Calculated properties

| crystal | space group | case | functional | remark | result | expt. |
|---|---|---|---|---|---|---|
| Ga4TaNb3O16 | C2 | -3.6% uniaxial strain along [001], other dimensions held | GW (G0W0@r2SCAN) | - | computed minimum direct band gap 5.061 eV | - |
| Na$_{2}$O | Fd$\bar{3}$m | +2% biaxial strain in the (111) plane, other dimensions held | DFT (PBEsol) | - | computed minimum direct band gap 1.341 eV | - |
| NiAs-type BaO | P63/mmc | - | hybrid DFT (HSE06) | - | computed minimum direct band gap 3.874 eV; optical transition energy (median) 9.185 eV | BaO (NaCl type, Fm-3m): smallest direct gap 3.98 eV (single crystal, 2 K, direct gap at X point) |
| PS2 | C2/m | on the lattice of AsS2 | HSE06+D3 | - | computed minimum direct band gap 2.050 eV; directionally averaged hole effective mass (harmonic mean) 0.306 m0 | - |
| MoO$_{3}$ | Cmcm | +0.8% biaxial strain in the (100) plane | hybrid DFT (HSE06) | - | computed minimum direct band gap 1.921 eV | MoO3 (orthorhombic alpha-MoO3, Pnma): smallest direct gap 3.2 eV (nanostructure, diffuse reflectance spectroscopy) |
| LaAlF6 | Fm-3m | -1% uniaxial strain along [110] | AM05 | - | computed minimum direct band gap 6.608 eV | - |
| Cs2SeO3 | P321 | - | evGW@r2SCAN | - | computed minimum direct band gap 7.284 eV | - |
| SrPb$_{5}$Se$_{6}$ | C2/m | - | HSE12 | - | computed minimum direct band gap 1.587 eV | - |
| Tl$_{5}$Br$_{4}$I | C2/m | - | GW (G0W0@PBEsol) | - | computed minimum direct band gap 3.036 eV | - |
| C$_{2}$H$_{6}$Br$_{5}$SeTa | Cmc2$_{1}$ | at 2 GPa | DFT (LDA) | - | computed minimum direct band gap 1.722 eV | - |
| C$_{26}$H$_{10}$F$_{2}$N$_{4}$S$_{2}$ | P$\bar{1}$ | at 3 GPa | HLE17 | - | computed minimum direct band gap 0.476 eV | - |
| Ba3MgTa2S9 | P-3m1 | - | hybrid DFT (HSE06) | - | computed minimum direct band gap 1.406 eV; directionally averaged hole effective mass (harmonic mean) 0.550 m0 | - |
| Cd$_{2}$Ga$_{2}$O$_{5}$ | R3m | on the lattice of Cd2In2O5 | hybrid DFT (HSE06) | - | computed minimum direct band gap 1.259 eV | - |
| Sr2CaMgCl8 | Cmmm | - | DFT (LDA) | - | computed minimum direct band gap 4.424 eV | - |
| Ti$_{6}$Al$_{2}$O | Fm$\bar{3}$m | on the lattice of Ti6In2O | PBEsol0 | doubtful | computed minimum direct band gap 1.070 eV | - |
| Hg$_{2}$Pb$_{4}$SeTe$_{5}$ | P3m1 | - | hybrid DFT (HSE06) | - | computed minimum direct band gap 0.806 eV | - |
| Ge6Se5Te | C2/m | +3% uniaxial strain along [100], other dimensions held | GW (G0W0@r2SCAN) | doubtful: the gap is so narrow that the bands may be crossed or inverted | computed minimum direct band gap 0.164 eV | - |
| CuBGe$_{4}$N$_{4}$ | P$\bar{4}$3m | - | v2-sregTM | - | computed minimum direct band gap 1.264 eV | - |
| wurtzite AlP | P63mc | -2.25% biaxial strain in the (0001) plane, other dimensions held | GLLB-SC | - | computed minimum direct band gap 4.175 eV | unstrained AlP (zincblende, F-43m): smallest direct gap 3.63 eV (at zone centre, extrapolated to 0 K) |
| Nb$_{3}$TeI$_{7}$ | P3m1 | +1.6% uniaxial strain along [11-20] | HSE06+D3(BJ) | - | computed minimum direct band gap 1.191 eV | - |
| alpha-quartz SiO2 | P3221 | +1.5% shear strain between [0001] and [11-20] | GLLB-SC | - | computed minimum direct band gap 10.16 eV | unstrained SiO2 (P42/mnm): optical gap 8.75 eV (single crystal, 290 K, optical absorption threshold) |
| Hf$_{2}$ZrTiO$_{8}$ | C2/m | +0.5% biaxial strain in the (001) plane | hybrid DFT (HSE06) | - | computed minimum direct band gap 4.151 eV; directionally averaged hole effective mass (harmonic mean) 2.029 m0; energy relative to the unstrained structure 0.536 meV atom⁻¹; ⟨σ$_{∥}$⟩ (tension positive) 1.660 GPa | - |
| TaNbN2 | Imm2 | -2% biaxial strain in the (001) plane | DFT (LDA) | - | computed minimum direct band gap 0.836 eV | - |
| HgSb$_{2}$SeSCl$_{2}$ | Cm | - | hybrid DFT (HSE06) | - | computed minimum direct band gap 1.236 eV; optical transition energy (median) 3.949 eV | - |
| MoF6 | P-31m | - | HSE06+D3(BJ) | - | computed minimum direct band gap 5.830 eV | - |
| C28H24N2O4S4 | P-1 | at 2 GPa | HSE06+D3(BJ) | - | computed minimum direct band gap 1.751 eV | - |
| InAl3As3P | Amm2 | +4.5% shear strain between [100] and [001] | PBE0 | - | computed minimum direct band gap 2.457 eV; optical transition energy (median) 5.787 eV | - |
| Fr$_{2}$KGaCl$_{6}$ | Fm$\bar{3}$m | - | TPSSh | - | computed minimum direct band gap 4.489 eV; optical transition energy (median) 11.05 eV | - |
| BaLaAgS$_{3}$ | Cmcm | - | B3LYP | - | computed minimum direct band gap 3.489 eV | - |
| AgZnGaS$_{3}$ | Cm | +2% biaxial strain in the (001) plane | r2SCANh | - | computed minimum direct band gap 1.812 eV | - |
| Ca5Bi2O2 | P4/mmm | +2.4% biaxial strain in the (001) plane | PBEsol+D3 | - | computed minimum direct band gap 0.856 eV | - |
| Ag$_{2}$VPO$_{6}$ | C2/m | +2% biaxial strain in the (100) plane, other dimensions held | DFT (PBEsol) | - | computed minimum direct band gap 1.464 eV | - |